{"formula": "ordered W0.5Mo0.5SSe", "sg": "Pm, #6", "xc": "GW (G₀W₀@PBE)", "computed band gap Eg [eV]": 1.31, "measured": "W0.5Mo0.5SSe (alloy, P63/mmc): optical gap 1.74 eV (nanostructure, UV-Vis absorbance)"}
{"formula": "A15 niobium-germanium", "case": "arsenic incorporated on the germanium sublattice, 1/8 substitution", "xc": "optB86b-vdW", "remark": "doubtful: it includes the strain energy of another functional's geometry", "substitution energy [eV]": -0.26}
{"formula": "manganese bismuth telluride MnBi2Te4", "sg": "R-3m, #166", "xc": "HSE06", "maximum local spin moment [μB]": 4.471, "measured": "ordered moment 4.04 μB (for Mn, 10 K, neutron powder diffraction)"}
{"formula": "gamma-gallium selenide", "sg": "R3m, #160", "xc": "PBE+D3(BJ)", "computed lowest direct band-gap energy E_dir [eV]": 0.777, "measured": "band gap 2.0 eV"}
{"formula": "Pd-Al compound PdAl2", "case": "(111) film, slab thickness of about 14 Å", "xc": "PBE", "work function Φ [eV]": 4.22}
{"formula": "η2-AlCu", "case": "neutral aluminum vacancy defect (next to 6 Al and 6 Cu), in the copper-rich limit, using a cell of 30 atoms", "xc": "LDA", "remark": "doubtful: it includes the strain energy of another functional's geometry", "ΔEf [eV]": 1.09}
{"formula": "Ti-Nb-Ru-Al compound TiNbRu4Al2", "sg": "R-3m, #166", "case": "(10-10) slab, 5.0 Å slab", "xc": "PBE", "work function Φ [eV]": 4.23}
{"formula": "hafnium zirconium sulfide HfZr2S6", "sg": "P-3m1, #164", "case": "(11-20) slab, 7.0 Å slab", "xc": "PET-MAD-S 1.6 (machine-learned potential)", "γ_surf [J m⁻²]": 0.20}
{"formula": "AlIn3PAs3", "sg": "Pm", "xc": "PBE", "E_f [eV atom⁻¹]": -0.30}
{"formula": "Mo-Ir-Cu compound Mo6IrCu", "sg": "P4/mmm, #123", "xc": "PBE", "density of states within about 0.4 eV of the Fermi energy [states/eV per atom]": 0.840}
{"formula": "zirconium nitride Zr2N", "sg": "P42/mnm, #136", "case": "oxygen incorporated on the nitrogen sublattice, 1/8 substitution", "xc": "PBE", "remark": "doubtful: it includes the strain energy of another functional's geometry", "substitution energy [eV]": -1.47}
{"formula": "ordered Zr0.5Ti0.5O2", "sg": "I41/a, #88", "case": "(001) slab, 10.4 Å slab", "xc": "PBEsol", "γ_surf [J m⁻²]": 1.07}